Computed values

Calculations on SiS4O14 (space group P21/c) with r2SCAN meta-GGA yield a formation energy of -1.4 eV per atom.
With r2SCAN meta-GGA, we obtain for hexagonal TaMnGe (space group P-62m) a formation energy of -0.3 eV per atom.
With r²SCAN+rVV10, we obtain for GaGe2Sb (space group R3m) a formation energy of 0.0 eV per atom.
With r2SCAN meta-GGA, we obtain for hexagonal LaIr2Ga3 (space group P6/mmm) a formation energy of -0.6 eV per atom.
With r2SCAN meta-GGA, we obtain for Ce3SiI3 (space group I4132) a formation energy of -1.4 eV per atom.
Calculations on Al2WO6 (space group P42/mnm) with r²SCAN+rVV10 yield a formation energy of -2.9 eV per atom.
With r2SCAN meta-GGA, we obtain for tetragonal MoGeSi (space group P4/nmm) a formation energy of -0.3 eV per atom.
Calculations on orthorhombic CuIn3As2Se2 (space group Cmm2) with r²SCAN+rVV10 yield a formation energy of -0.4 eV per atom.
Calculations on Bi2MgO5 (space group Pbca) with r²SCAN+rVV10 yield a formation energy of -1.6 eV per atom.
Calculations on orthorhombic Pt2Al (space group Pnma) with r2SCAN meta-GGA yield a formation energy of -0.9 eV per atom. Measurements on Pt2Al (Pmma) find a formation enthalpy of -264 kJ/mol, or -0.9121 eV/atom (quoted from the de Boer 1988 and Pretorius 1991 compilations).
Calculations on monoclinic GaAl2N3 (space group Cm) with HSE06 hybrid DFT yield a formation energy of -1.2 eV per atom.
With r²SCAN+U, we obtain for tetragonal TbMnO4 (space group I41/amd) a formation energy of -2.5 eV per atom.